Calculated properties

We ran MACE-MPA-0 (machine-learned potential) on monoclinic lanthanum iridium oxide (La4IrO7) in C2/m (at 8 GPa) and found that its mean atomic volume is 14.7 Å^3/atom.
When AlB2-type yttrium disilicide is calculated with SevenNet-l3i5 (machine-learned potential), the mean atomic volume is 19.3 Å^3/atom. Experimentally, it has a volume of 17.71 Å³/atom (diffraction).
We ran DFT (r2SCAN) on RuCo2IrRh2Al6 in Pmm2 (Pmm2 order with 50% unlike pairs) and found that its mean atomic volume is 12.6 Å^3/atom.
When orthorhombic Ga6AlPSb6 in Imm2 is calculated with DFT (PBEsol), the mean atomic volume is 27.2 Å^3/atom.
We ran WC on rhombohedral Rb2PbSe2O8 in R-3m and found that its mean atomic volume is 16.3 Å^3/atom.
We ran r2SCAN+rVV10 on orthorhombic Si2C3 in Imm2 (at 3 GPa) and found that its mean atomic volume is 10.0 Å^3/atom.
When tetragonal lead indium oxide (Pb3In2O6) in I4/mmm is calculated with DFT (r2SCAN), the mean atomic volume is 16.1 Å^3/atom.
When orthorhombic iron ruthenium silicide (Fe5Ru4Si3) in Imm2 is calculated with HISS, the mean atomic volume is 12.3 Å^3/atom.
We ran DFT (PBEsol) on orthorhombic BaAg2SiO3Se in Cmm2 (+1% biaxial strain in the (100) plane) and found that its mean atomic volume is 17.7 Å^3/atom.
When tetragonal zinc indium antimonide (Zn2InSb2) in I4/mmm is calculated with HSE12s, the mean atomic volume is 25.6 Å^3/atom.
When monoclinic Hg2Ge2PAs3 in C2 is calculated with SG4, the mean atomic volume is 24.2 Å^3/atom.
When trigonal SnGe2STe2 in P-3m1 (at 3 GPa) is calculated with DFT-LDA, the mean atomic volume is 23.9 Å^3/atom.
When orthorhombic Co3GeSi in Cmcm (-2.4% biaxial strain in the (001) plane) is calculated with PET-OMat-S (machine-learned potential), the mean atomic volume is 11.7 Å^3/atom.
When monoclinic C2Br6Se in P2_1/m (at 3 GPa) is calculated with rev-vdW-DF2, the mean atomic volume is 25.0 Å^3/atom.
When trigonal TiSi3NbC5 in P3m1 (-0.5% uniaxial strain along [0001]) is calculated with GAM, the mean atomic volume is 11.6 Å^3/atom.
When tetragonal W-Rh-Al compound WRh2Al in P4/mmm (-2% biaxial strain in the (100) plane) is calculated with DFT (r2SCAN), the mean atomic volume is 13.5 Å^3/atom.
We ran DFT-LDA on Ba2HfTaO6 in P4/mmm and found that its mean atomic volume is 13.6 Å^3/atom.
We ran hybrid DFT (HSE06) on trigonal SrZrTeO6 in P312 (at 3 GPa) and found that its mean atomic volume is 14.4 Å^3/atom.
When monoclinic indium aluminum phosphide (In3Al2P5) in C2/m (-1.2% biaxial strain in the (001) plane) is calculated with PET-OMat-S (machine-learned potential), the mean atomic volume is 18.9 Å^3/atom.
When Hf2Zr2C2SeS in P-6m2 (P-6m2 order with 37% unlike pairs) is calculated with DFT (r2SCAN), the mean atomic volume is 15.7 Å^3/atom.
When orthorhombic Ba-Sr-Pd-Pt compound Ba4Sr6PdPt in Pmmm is calculated with MACE-MPA-0 (machine-learned potential), the mean atomic volume is 49.9 Å^3/atom.
When tetragonal barium molybdenum sulfide (BaMoS4) in I4_1/a (+0.8% biaxial strain in the (001) plane) is calculated with DFT (r2SCAN), the mean atomic volume is 28.8 Å^3/atom.
We ran DFT (r2SCAN) on tetragonal CaFeCoSiGe in P4mm and found that its mean atomic volume is 15.8 Å^3/atom.
When orthorhombic Ba3NiRu2Ir3As6 in F222 (+1.2% biaxial strain in the (100) plane) is calculated with MACE-MPA-0 (machine-learned potential), the mean atomic volume is 22.2 Å^3/atom.
We ran SG4 on tetragonal W-Mo-Pd compound WMoPd4 in P4/mmm and found that its mean atomic volume is 14.7 Å^3/atom.
We ran PET-OMat-S (machine-learned potential) on CrNi2Rh in P4/mmm and found that its mean atomic volume is 12.0 Å^3/atom.
We ran DFT-LDA on orthorhombic germyl chloride (GeH3Cl) in Cmc2_1 (+1% biaxial strain in the (001) plane) and found that its mean atomic volume is 13.7 Å^3/atom.
We ran DFT (r2SCAN) on tetragonal Ti3Cr2C2N3 in I4mm (at 8 GPa) (remark: doubtful) and found that its mean atomic volume is 9.2 Å^3/atom.
When tetragonal strontium copper manganese germanide (SrCuMnGe2) in I-4m2 is calculated with DFT (PBEsol), the mean atomic volume is 18.5 Å^3/atom.
When double perovskite Cs2NaYbCl6 (-2.4% biaxial strain in the (001) plane) is calculated with DFT (PBEsol), the mean atomic volume is 28.5 Å^3/atom.
We ran MACE-MPA-0 (machine-learned potential) on orthorhombic hafnium niobium oxide (Hf3NbO8) in Cmmm and found that its mean atomic volume is 10.8 Å^3/atom.
We ran DFT (r2SCAN) on orthorhombic Ga2TaSbO8 in Cmmm (at 6 GPa) and found that its mean atomic volume is 10.6 Å^3/atom.